DFT results

Task: estimate the PBEsol result for Ge1 Ti1 (No. 194) (remark: doubtful).
Answer: Fermi velocity averaged over the Fermi surface 3.241 10⁵ m/s

Q: What does MACE-MPA-0+D3(BJ) (machine-learned potential) give for S10 Sn4 Ti1 (No. 164) (remark: without LO-TO splitting)?
A: The top zone-centre optical mode is 362 cm^-1.

Q: What does vdW-DF-C09 give for Cr1 I2 (No. 4)?
A: The maximum site-projected spin moment is 3.731 μ_B.
Experiment gives Cr1 I2 (Cmc21) an ordered moment of 2.95 μB (for Cr, 8 K, time-of-flight neutron powder diffraction).

Task: estimate the PBE result for SnGeO4 (Cmmm).
Answer: cell volume per atom 11.2 Å³ per atom

Q: What does LDA give for Cd3 O8 Sc2 Si1 (No. 8)?
A: The cell volume per atom is 12.3 Å³ per atom.

Q: What does PBEsol give for a nanosheet of Hf1 S2 Se2 V1 (+2% uniaxial strain along a shortest lattice vector)?
A: The total magnetic moment per atom is 0.18 Bohr magnetons per atom.

Q: What does PBEsol give for ordered Hf0.25Zr0.75N (No. 12) (+2.4% uniaxial strain along [010])?
A: The cell volume per atom is 11.8 Å³ per atom.

Q: What does PW91 give for bcc Li?
A: The B_0 is 13 GPa.
When Li (Im-3m) is measured, the bulk modulus is 12.1 GPa.

Q: What does PBEsol give for O3 Sc2 (No. 167) (-1% uniaxial strain along [0001]) (remark: without LO-TO splitting)?
A: The top zone-centre optical mode is 640 cm^-1.
In the lab, unstrained O3 Sc2 (Ia-3) shows a highest zone-centre phonon of 669 cm⁻¹ (powder, Raman).

Q: What does HSE06@PBE give for HfZrN2F2 (P-4m2) (+2% uniaxial strain along [110])?
A: The theoretical minimum direct band gap is 5.142 eV.

Task: estimate the SevenNet-l3i5 (machine-learned potential) result for Fe1 Ni2 O3 (No. 164) (remark: not the ground state).
Answer: B_0 201 GPa

Task: estimate the r²SCAN result for Nb1 O8 Sc1 Si2 (No. 119) (-1.2% biaxial strain in the (110) plane).
Answer: cell volume per atom 10.3 Å³ per atom

Task: estimate the PBE result for layered hexagonal AlN (started as P63/mmc) (remark: without LO-TO splitting).
Answer: top zone-centre optical mode 677 cm^-1
Experiment gives AlN (F-43m) a highest zone-centre phonon of 646 cm⁻¹ (film, infrared spectroscopic ellipsometry).

Task: estimate the PET-OMat-S (machine-learned potential) result for ordered Sc0.75Ga0.25N (No. 47).
Answer: cell volume per atom 11.2 Å³ per atom

Q: What does PBE give for Al1 Hf2 Ni2 (No. 127) (-0.8% biaxial strain in the (001) plane)?
A: The average DOS within approximately ±0.2 eV of the Fermi level is 0.702 states/eV per atom, the strain energy E_s is 1.150 meV atom⁻¹ and the mean biaxial stress (tension positive) is -1.194 GPa.

Q: What does PET-OMat-S (machine-learned potential) give for N3 Nb1 Ta2 (No. 26)?
A: The arithmetic mean of the Voigt and Reuss shear moduli is 173.4 GPa, the isotropic Young's modulus in the Voigt–Reuss–Hill (VRH) scheme is 436.1 GPa, the Poisson's ratio (Voigt–Reuss–Hill average) is 0.258, the longitudinal acoustic velocity (polycrystalline average) is 6.706 km/s, the transverse elastic wave velocity in the polycrystal is 3.832 km/s and the θ_D^el is 559.3 K.

Task: estimate the GLLB-SC result for Hf1 O6 Sr2 Ti1 (No. 38) (-1.5% biaxial strain in the (001) plane) (remark: doubtful).
Answer: directional harmonic mean hole mass ⟨1/m_h*⟩⁻¹ 1.908 m0

Task: estimate the LDA result for C1 N1 Ta1 V1 (No. 123).
Answer: ΔE_f -0.95 eV/atom

Q: What does LAK give for Bi1 Fe2 O6 Sc1 (No. 146) (no spin)?
A: The theoretical E_gap is 0.00 eV.

Q: What does PET-OMat-S (machine-learned potential) give for SrCaPbFeO6 (F-43m)?
A: The cell volume per atom is 13.4 Å³ per atom.

Task: estimate the PBE+D3(BJ) result for In2 Si2 Sr1 (No. 139).
Answer: theoretical E_gap 0.00 eV

Task: estimate the PBEsol result for a nanosheet of Ga1 In2 S9 Sc3 (remark: doubtful).
Answer: average nearest-neighbor distance ⟨d_NN⟩ 2.479 Å and thickness excluding van der Waals radii 5.875 Å

Q: What does MACE-MPA-0 (machine-learned potential) give for Al3 As6 Ga2 In1 (No. 157)?
A: The ΔE_f is -0.39 eV/atom.

Q: What does PBEsol give for ZrSi3Ge4 (P3m1)?
A: The cell volume per atom is 22.8 Å³ per atom.

Task: estimate the HSE06 result for a nanosheet of Ge2 S5 Sb1 Sc1 (+1% biaxial strain in its plane).
Answer: theoretical E_gap 1.18 eV

Task: estimate the vdW-DF-C09 result for Ca1 Cd1 O4 Zn2 (No. 38) (+1.5% biaxial strain in the (010) plane).
Answer: directional harmonic mean hole mass ⟨1/m_h*⟩⁻¹ 0.596 m0, strain energy E_s 3.655 meV atom⁻¹ and mean biaxial stress (tension positive) 2.597 GPa

Task: estimate the PBE result for PtAgIr3 (R3m) (on the lattice of PtAgCu3).
Answer: average DOS within approximately ±0.2 eV of the Fermi level 0.985 states/eV per atom

Q: What does CHGNet 0.3.0 (machine-learned potential) give for Ge1 Ni2 (No. 62) (-0.75% biaxial strain in the (010) plane)?
A: The cell volume per atom is 11.9 Å³ per atom.

Task: estimate the HSE06@PBE result for stishovite (SiO2) (No. 136) (-3% uniaxial strain along [100]).
Answer: theoretical minimum direct band gap 7.736 eV
Experimentally, unstrained SiO2 (P42/mnm) has an optical gap of 8.75 eV (single crystal, 290 K, optical absorption threshold).

Q: What does r²SCAN give for Cs1 K1 Mg1 Te2 (No. 115)?
A: The ΔE_f is -0.90 eV/atom.

Task: estimate the PET-OMAD-S (machine-learned potential) result for WMo (C2/m) (+1% uniaxial strain along [010]).
Answer: strain energy E_s 1.264 meV atom⁻¹ and uniaxial stress (+ tensile, − compressive) 2.664 GPa

Q: What does optB88-vdW give for B6 La1 (No. 221)?
A: The B_0 is 173 GPa.
As measured, it has a bulk modulus of 163.2 GPa (single crystal, 300 K, derived from measured elastic constants, sound velocity).